Calculated properties

Q: What does r²SCAN give for a Fe3Zr2Ge(11-23) slab in P63/mmc?
A: The surface energy is 2.3 J/m2.

Task: estimate the HSE result for AlGaN2 in Pna21.
Answer: calculated band gap 4.4 eV

Q: What does r2SCAN+rVV10 give for Sn4CsS8 in R-3m?
A: The magnetic moment is 0.0 μB/atom.

Q: What does HSE give for AgCuAl2S4 in I-42m?
A: The calculated band gap is 2.6 eV.

Q: What does G₀W₀@r2SCAN, before the exciton give for LuYO3 in Pnma?
A: The calculated band gap by G0W0, before the exciton is 6.70 eV.

Task: estimate the r2SCAN+rVV10 result for CdAs4 in P21/c.
Answer: volume 24 Å³/atom

Task: estimate the the study of adsorption in HSE06 (starting from r2SCAN+rVV10's structures) result for a S4N2(100) slab in P42nm.
Answer: adsorption energy of CO by HSE06 -0.02 eV

Q: What does r²SCAN give for interstitial Se in Co2Al5 in P63/mmc?
A: The binding energy of one added Se atom is -3.06 eV, the volume that one added Se atom takes up is 22.8 Å³ and the change of the cell's net moment with one Se atom added is 0.00 μB.

Q: What does r2SCAN+rVV10 give for ZnPt5As in P4/mmm?
A: The formation energy is -0.3 eV/atom.

Task: estimate the HSE result for Ta2CdBa3O9 in P-3m1.
Answer: calculated least direct gap 5.28 eV and calculated band gap with spin-orbit coupling 4.99 eV

Q: What does HSE give for Ge(TeO3)2 in P21/c?
A: The magnetic moment is 0.0 μB/atom.

Q: What does r2SCAN+rVV10 give for a Sc2GeS(10-14) slab in R-3m?
A: The work function is 4.1 eV.

Q: What does r²SCAN give for HfTiO4 in P21212 (remark: without LO-TO splitting)?
A: The highest zone-center phonon is 800 cm-1.

Q: What does r2SCAN+rVV10 give for SnAu2F8 in P-1?
A: The magnetic moment is 0.0 μB/atom.

Q: What does r2SCAN+rVV10 give for the (001) surface of Sr3GeO in Pnma (remark: perhaps lowered by a distortion)?
A: The surface energy is 0.8 J/m2.

Q: What does r2SCAN+rVV10 give for TiMn2Te4 in C2/m?
A: The elongation of the equilibrium shape is 1.08, the flatness of the equilibrium shape is 1.41, the share of the equilibrium shape on its main form of face is 40 %, the mean surface energy of the equilibrium shape is 0.473 J/m², the formation energy of a 5 nm particle is -0.531 eV per atom and the sphericity of the equilibrium shape is 0.88.

Task: estimate the r2SCAN+D4 result for ZrH16F32N16O48Xe15 in Cm.
Answer: volume 15 Å³/atom

Q: What does r²SCAN give for Al2Sc4O in I4/mmm?
A: The elongation of the equilibrium shape is 1, the flatness of the equilibrium shape is 1.53, the share of the equilibrium shape on its main form of face is 35 %, the mean surface energy of the equilibrium shape is 1.18 J/m², the formation energy of a 5 nm particle is -0.948 eV per atom and the sphericity of the equilibrium shape is 0.92.

Task: estimate the r²SCAN result for InAgCuCe in F-43m.
Answer: volume 21 Å³/atom

Q: What does r2SCAN+rVV10 give for pyrochlore Ti2Y2O7?
A: The formation energy is -3.7 eV/atom.
Measurements on it find a formation enthalpy of -3870 kJ/mol, or -3.65 eV/atom (powder, 298.15 K, oxide melt solution calorimetry).

Task: estimate the r²SCAN result for OsEr2 in Pnma (remark: 4f levels left out).
Answer: calculated band gap 0.0 eV

Task: estimate the HSE result for BiNdSr2O6 in P21/c (remark: 4f levels left out).
Answer: calculated least direct gap 3.96 eV

Q: What does r²SCAN give for Cs2Co3S4 in Ibam?
A: The density is 4.29 g/cm³, the energy above competing phases is -46 meV/atom and the cohesive energy is 3.90 eV/atom.

Q: What does a fit to the RPA's screening (on r2SCAN's bands) give for Ga2Mg2SeS4 in P-3m1?
A: The inverse range of the screening is 1.25 Å⁻¹.

Task: estimate the r2SCAN+rVV10 result for BSe in R-3m (remark: no self-trapped carrier was found).
Answer: hole self-trapping energy 0.00 eV

Q: What does r2SCAN+U give for a NiRb2O2(110) slab in I4/mmm?
A: The surface energy is 0.2 J/m2.

Q: What does r2SCAN+U+rVV10 give for the (010) surface of wolframite-type MnMoO4 in P2/c?
A: The surface energy is 0.7 J/m2.

Task: estimate the HSE result for Zn(IO3)2 in P21.
Answer: calculated band gap 4.9 eV
In the lab, Zn(IO3)2 (P21) shows a band gap of 3.9 eV (powder, optical absorption edge).

Task: estimate the r²SCAN result for a NpBi6O12(10-10) slab in R-3.
Answer: surface energy 0.3 J/m2

Q: What does r2SCANh give for Zn31CaO16Se16 in C2?
A: The volume is 17 Å³/atom.

Task: estimate the BEEF-vdW, on RPBE's structures result for a RuNi3V4Zr4(001) slab in Pm (slab: large).
Answer: adsorption energy of CO by BEEF-vdW -2.38 eV

Task: estimate the the study of doping limits (r2SCAN+rVV10, against HSE06's band edges) result for Zr2HfSe6 in P-3m1.
Answer: n-type doping limit below the conduction-band bottom -1.69 eV